[DFT (PBE)] Sn2Si3C2Ge3 (R3m), -1.2% biaxial strain in the (0001) plane: V/N = 19.6 Å3/atom
[DFT (PBE)] rutile titanium dioxide, +2.4% (001) biaxial strain: V/N = 11.1 Å3/atom; vs measured: unstrained TiO2 (P42/mnm): volume 10.41 Å³/atom (diffraction)
[DFT (r2SCAN)] hexagonal RbAg4In6 (P-6m2), pressurized to 4 GPa: V/N = 22.7 Å3/atom
[revPBE] IrBi2 (P21/c): V/N = 26.0 Å3/atom
[DFT (r2SCAN)] hexagonal mercury (P6/mmm), +0.8% uniaxial strain parallel to [0001]: V/N = 27.5 Å3/atom; vs measured: unstrained Hg (P21/c): volume 45.13 Å³/atom (diffraction)
[PET-OMAD-S+D3(BJ) (machine-learned potential)] Ruddlesden-Popper Ba2ZrO4 (I4/mmm): V/N = 16.3 Å3/atom; vs measured: volume 17.16 Å³/atom (diffraction)
[DFT (PBEsol)] orthorhombic SrSn6N8 (Imm2): V/N = 18.4 Å3/atom
[DFT (PBE)] β-TiPt: V/N = 16.0 Å3/atom; vs measured: volume 16.26 Å³/atom (diffraction)
[rigid-ion Morse (force field)] CaZn3O4 (Amm2), +2% biaxial strain in the (010) plane: V/N = 14.0 Å3/atom
[MACE-MPA-0 (machine-learned potential)] monoclinic Ta5WN3 (Cm): V/N = 13.4 Å3/atom
[PET-OMat-S (machine-learned potential)] tetragonal Zr3Ti2O10 (I4/mmm), pressurized to 1.5 GPa: V/N = 10.4 Å3/atom
[SevenNet-0 (machine-learned potential)] LaOCl (P4/nmm): V/N = 19.9 Å3/atom; vs measured: volume 19.47 Å³/atom (293 K, diffraction)
[DFT (PBE)] tetragonal YCu4Al8 (I4/mmm): V/N = 15.4 Å3/atom
[DFT (PBE)] monoclinic In4GaPSb4 (Cm), +2% (010) biaxial strain: V/N = 33.8 Å3/atom
[PBE+D3(BJ)] bismoclite (bismuth chloride oxide), +1% uniaxial strain parallel to [001]: V/N = 18.8 Å3/atom; vs measured: unstrained BiOCl (P4/nmm): volume 18.52 Å³/atom (diffraction)
[MACE-MPA-0 (machine-learned potential)] rutile-type zirconium dioxide (P42/mnm): V/N = 13.3 Å3/atom; vs measured: ZrO2 (P21/c): volume 11.73 Å³/atom (298 K, diffraction)
[DFT (PBEsol)] MgAgAs-type ErNiSb, -1.5% (001) biaxial strain: V/N = 20.0 Å3/atom; vs measured: unstrained ErNiSb (F-43m): volume 20.55 Å³/atom (diffraction)
[rVV10] Ge2BiSbSe5 (R3m): V/N = 27.6 Å3/atom
[r²SCAN+D3(BJ)] YLuSe2F2 (R-3m), -0.8% biaxial strain in the (0001) plane: V/N = 20.0 Å3/atom
[DFT (PBEsol)] orthorhombic PdCoGe2 (Pmn21): V/N = 14.3 Å3/atom
[DFT (PBEsol)] HfCoSi (F-43m): V/N = 15.6 Å3/atom
[EAM (force field)] monoclinic Co10Pt5Ni (Pm): V/N = 12.0 Å3/atom
[GFN1-xTB (tight binding)] trigonal Sn7Ge2Si7 (P3m1): V/N = 26.9 Å3/atom
[DFT (r2SCAN)] trigonal GaAl2P3 (P3m1): V/N = 20.4 Å3/atom
[DFT (PBEsol)] CaZrPd4Bi2 (R-3m), at 4 GPa: V/N = 18.9 Å3/atom
[MACE-MPA-0 (machine-learned potential)] CuAu-ordered Ga2PAs (P-4m2), +1.6% (001) biaxial strain: V/N = 22.6 Å3/atom
[PET-OMat-S (machine-learned potential)] rhombohedral Mg6As3Bi (R-3m), -0.75% (0001) biaxial strain: V/N = 25.5 Å3/atom
[DFT (PBE)] zinc-blende SiGe (F-43m): V/N = 22.1 Å3/atom
[DFT (PBEsol)] tetragonal GaAl3N4 (P-4m2): V/N = 10.7 Å3/atom
[MACE-MPA-0 (machine-learned potential)] B2 TiRu (Pm-3m), pressurized to 3 GPa: V/N = 14.4 Å3/atom; vs measured: TiRu (Pm-3m) at ambient pressure: volume 14.47 Å³/atom (diffraction)
[PET-OMat-S (machine-learned potential)] cubic nickel cobalt sulfide (Fd-3m): V/N = 14.5 Å3/atom
[CHGNet 0.3.0 (machine-learned potential)] tetragonal ThPt2Si2 (P4/nmm), -2% (001) biaxial strain: V/N = 18.0 Å3/atom